Simulation summary

At the rSCAN level, AgLaO3 (Pm-3m) shows a volume of 13.3 Å³/atom.
At the SevenNet-0 (machine-learned potential) level, magnesiochromite (Cr2MgO4) (remark: not the ground state) shows a volume of 10.9 Å³/atom. Measurements on it find a volume of 10.33 Å³/atom (diffraction).
According to GGA-PBEsol, GeSi2C2Sn (P3m1) (+1.5% biaxial strain in the (0001) plane) has a volume of 15.9 Å³/atom.
At the r²SCAN level, Cu2S (Pn-3m) (+1.5% biaxial strain in the (001) plane) shows a volume of 19.7 Å³/atom. In the lab, unstrained Cu2S (P43212) shows a volume of 15.02 Å³/atom (diffraction).